Task: estimate the r2SCAN result for EuMgSi (Pnma).
Answer: B_0 50 GPa

Task: estimate the r2SCAN result for Li2Be5H12 (P-4).
Answer: ΔE_f -0.15 eV per atom

Q: What does r2SCAN+rVV10 give for Nd2O2(CN2) (P-3m1)?
A: The mass per unit volume is 5.49 g/cm³ and the ΔE vs. competing phases is -54 meV/atom.

Task: estimate the HSE06 result for RbAuBr3 (C2/m).
Answer: computed direct band gap 0.87 eV

Task: estimate the r2SCAN+U result for Li3Mn2O5 (P-1).
Answer: ΔE_f -2.16 eV per atom

Task: estimate the r2SCAN+rVV10 result for GdCl2 (P63/mmc).
Answer: maximum local magnetic moment 7.30 μ_B, saturation magnetisation μ_0M_s 0.00 T and E(lowest non-FM order) − E(FM) -1.5 meV per magnetic atom

Task: estimate the HSE06 result for Rb2TeO3 (P-3m1).
Answer: computed direct band gap 4.98 eV, mass per unit volume 4.01 g/cm³ and ΔE vs. competing phases 12 meV/atom

Q: What does r2SCAN give for VCo2Pt2 (P4/m)?
A: The maximum local magnetic moment is 1.95 μ_B, the saturation magnetisation μ_0M_s is 0.57 T and the abs(P(E_F)) is 42 %.

Q: What does PBEsol give for Li2Ba6Cd2S9 (P3m1)?
A: The mass per unit volume is 4.28 g/cm³.

Q: What does r2SCAN give for NaAgBr3 (P21/c)?
A: The total magnetic moment per atom is 0.00 Bohr magnetons per atom.

Task: estimate the r2SCAN result for BaCdSn (P63/mmc).
Answer: mass per unit volume 5.92 g/cm³, crystal binding energy relative to isolated atoms 2.79 eV per atom and density of states at the Fermi level 0.067 per eV per atom

Task: estimate the r2SCAN result for IrSn (P213).
Answer: ΔE_f -0.07 eV per atom

Task: estimate the r2SCAN result for SrIn2As2 (P63/mmc).
Answer: total magnetic moment per atom 0.00 Bohr magnetons per atom

Task: estimate the r2SCAN+U fit to orders result for thortveitite-type Mn2P2O7 (C2/m) (transition: Néel).
Answer: Weiss constant from a fit to ordered spin states -2 K, magnon bandwidth from energy mapping 3 meV and magnon velocity v_m by energy-mapping analysis 0.6 km s⁻¹
In the lab, it shows a Curie-Weiss temperature of -23 K (fit 195-770 K).

Q: What does LDA against the same structure give for GdPtSn (F-43m) (compare: structure)?
A: The LDA energy relative to the lower-energy structure reported for its trial is 125 meV/atom.

Task: estimate the HSE06 result for CsCuC2 (P42/mmc).
Answer: computed band-gap energy 2.82 eV

Task: estimate the PBEsol result for MgZrN2 (I41/amd).
Answer: mass per unit volume 5.28 g/cm³

Task: estimate the r2SCAN+U result for NiCoF6 (C2/c).
Answer: ΔE_f -1.94 eV per atom

Q: What does r2SCAN give for NaScSe2 (P21/m) (remark: the crystal is unstable)?
A: The energy cost of selenium loss to the elemental solid is 3.43 eV per Se atom.

Task: estimate the r2SCAN+U result for Rb9Ni8O17 (P1) (remark: the magnetic order is undecided).
Answer: maximum local magnetic moment 0.83 μ_B, saturation magnetisation μ_0M_s 0.12 T and E(lowest non-FM order) − E(FM) 0.0 meV per magnetic atom

Q: What does r2SCAN give for ScTa2CoB4 (Immm)?
A: The shear modulus is 137.5 GPa and the elastic modulus is 341 GPa.

Task: estimate the HSE06 result for SrS (Pm-3m).
Answer: volume 24.2 A^3/atom
Measurements on SrS (Fm-3m) find a volume of 27.26 Å³/atom (diffraction).

Q: What does r2SCAN give for CuP2O6 (C2)?
A: The mass per unit volume is 3.19 g/cm³, the ΔE vs. competing phases is 32 meV/atom and the crystal binding energy relative to isolated atoms is 5.02 eV per atom.

Q: What does r2SCAN give for CsRb2BiF6 (P21)?
A: The ΔE_f is -2.83 eV per atom.